First-principles data

- Ti4MoCo5 [P4/mmm]: PBEsol average volume per atom 13 A^3/atom
- GaPSe4 [P-42c], at 1.5 GPa: r²SCAN+D3(BJ) (remark: without LO-TO splitting) highest phonon wavenumber at q = 0 (without LO–TO splitting) 453 1/cm
- TiTaNi₂Al₄ [Pmm2, orthorhombic], -3% strain along the [001] axis, no transverse cell relaxation: HSE03+SOC computed bandgap 0.0 eV
- full-Heusler TaFe₂Al [Fm3̄m, cubic], at 16 GPa: LC-ωPBE computed lowest direct bandgap 6.415 eV
- MgSnO3 [R32]: B3PW91 computed bandgap 4.3 eV; vs measured: MgSnO3 (phase not stated): optical gap = 3.38 eV (film, direct allowed, spray-deposited from 1:1 Mg:Sn solution, annealed at 500 C, Tauc plot)
- CdZn3O4 [P-4m2], -0.5% uniaxial strain along [001]: MACE-MPA-0 (machine-learned potential) average volume per atom 13 A^3/atom
- BaCd₂C₃N₆ [C2/m, monoclinic]: MS0 average volume per atom 15 A^3/atom
- VIn₂F₄ [I4/mmm, tetragonal]: r2SCAN formation energy from the elements -2.2 eV per atom
- ScAgAl [Amm2, orthorhombic]: MACE-MPA-0 (machine-learned potential) ω_max(Γ) of the simulation cell 293.5 1/cm
- Sc₃MgAg₂ [P4/mmm, tetragonal]: PBEsol C33 68.77 GPa, C44 52.04 GPa, intraband plasma frequency ωp (isotropic average) 3.925 eV, Drude ħω_p (ab-plane component) 3.996 eV, unscreened plasma frequency along c 3.780 eV, ⟨ρλ⟩ (orientational average) 12.04 10⁻¹⁶ Ω m²
- Sc4YAlN6 [Amm2]: WC (remark: doubtful: it includes the strain energy of another functional's geometry) formation energy from the elements -1.8 eV per atom
- Ge₂SnTe₂S₂ [Cm, monoclinic]: PBEsol average DOS within approximately ±0.4 eV of the Fermi level 0.366 states/eV per atom, VRH shear modulus G 15.13 GPa, Young's modulus (Voigt–Reuss–Hill average) 40.43 GPa, ω_max(Γ) of the simulation cell 254.9 1/cm, E_mix (ref. Ge₂SnTe₄ and Ge₂SnS₄, both C2/m) 21.07 meV atom⁻¹, Poisson's ratio νH in the Hill approximation 0.336
- MgHg₂S₃ [P3m1, trigonal]: PBEsol VRH shear modulus G 16.10 GPa, Young's modulus (Voigt–Reuss–Hill average) 44.26 GPa, C11 82.58 GPa, C12 51.76 GPa, C13 43.53 GPa, C33 86.98 GPa
- B2 iron monosilicide, (111)-plane biaxial strain: +1%: MS0 average volume per atom 10 A^3/atom
- CsCdBiBr₆ [P312, trigonal]: r²SCAN+D3(BJ) (remark: without LO-TO splitting) highest phonon wavenumber at q = 0 (without LO–TO splitting) 163 1/cm
- L10 NiFe, +3% strain along the [100] axis, no transverse cell relaxation: TPSS net magnetic moment μ 1.6 μB/atom; vs measured: unstrained Fe0.5Ni0.5 (alloy, Fm-3m): saturation moment per atom = 1.69 μB (experimental value quoted from Swartzendruber et al.)